Calculated properties

LDA (VWN) run on D022 NbAl₃ (I4/mmm), (110) biaxial strain, ε = +1% finished: density of electronic states g(E) within roughly 0.2 eV on either side of the Fermi level = 0.169 states/eV per atom, mean Fermi velocity ⟨vF⟩ = 2.863 10⁵ m/s
DFT-PBEsol run on Ca2Ga2O5 (Ima2), -2.4% uniaxial strain along [010] finished: median energy of optical excitations = 8.783 eV, energy difference ΔE with respect to the unstrained lattice = 3.837 meV atom⁻¹, σ (uniaxial, tension positive) = -4.067 GPa
DFT-r2SCAN run on Pb₂Ti₂O₅ (Pmmm) finished: density of electronic states g(E) within roughly 0.2 eV on either side of the Fermi level = 0.298 states/eV per atom
DD-RSH-CAM run on Cs2TeI6 (Fm-3m) finished: computed band-gap energy = 2.45 eV; vs experiment: optical gap = 1.59 eV (approximate, UV-visible diffuse reflectance)
PET-OMat-S (machine-learned potential) run on Pd₂Si (Fm-3m) finished: bulk modulus K = 157 GPa
DFT-PBEsol run on Al₄P₃As (R3m) finished: E_f = -0.54 eV/atom
BLYP+D3(BJ) run on cubic SrSnO3 (Pm-3m), -1.5% biaxial strain in the (111) plane finished: CBM effective mass = 0.16 mₑ
PBEsol+D3(BJ) run on pyrite-type GeN₂ (Pa-3), (001) biaxial strain, ε = +1% finished: computed Eg^dir = 2.791 eV
DFT-r2SCAN run on MnCoB₂ (Pmc2₁) finished: net spin moment = 0.58 μB per atom; vs experiment: Co0.5Mn0.5B (alloy, Pnma): saturation moment per atom = 0.4245 μB (VSM)
DFT-PBEsol run on LaYO₃ (R-3), (11-20) biaxial strain, ε = +1.5% finished: energy difference ΔE with respect to the unstrained lattice = 3.620 meV atom⁻¹, average in-plane normal stress (+ tensile, − compressive) = 2.415 GPa
DFT-HSE06 run on NaAc₂FeS₆ (Fm-3m) finished: computed band-gap energy = 0.00 eV
DFT-r2SCAN run on Ge₂Si₂C (Imm2), at a pressure of 12 GPa finished: lattice constant a = 3.493 Å, lattice parameter b = 3.521 Å, lattice parameter c = 25.21 Å, ρ = 4.572 g/cm^3, mean nearest-neighbour (NN) spacing = 2.103 Å, smallest first-neighbour distance of germanium = 2.029 Å
DFT-r2SCAN run on Mg2Ta2O7 (C2/m) finished: hole effective mass (harmonic mean over directions) = 1.567 mₑ
DFT-r2SCAN run on LuNi₆Se₈ (Fm-3m) finished: E_f = -0.37 eV/atom
TASK run on Ba2Ge2AsP3 (C2), -1.6% uniaxial strain along [001] finished: computed Eg^dir = 1.620 eV
DFT-HSE06 run on LiReO4 (I41cd) finished: computed Eg^dir = 6.008 eV, Voigt–Reuss–Hill shear modulus = 12.13 GPa, Hill Young's modulus EH = 31.51 GPa, elastic modulus C11 = 40.07 GPa, elastic modulus C12 = 12.94 GPa, elastic modulus C13 = 22.70 GPa